First-principles data

full-Heusler ZrNi2Ga by rev-vdW-DF2 → V/N 14.0 Å³ per atom; vs expt.: volume 14.21 Å³/atom (diffraction)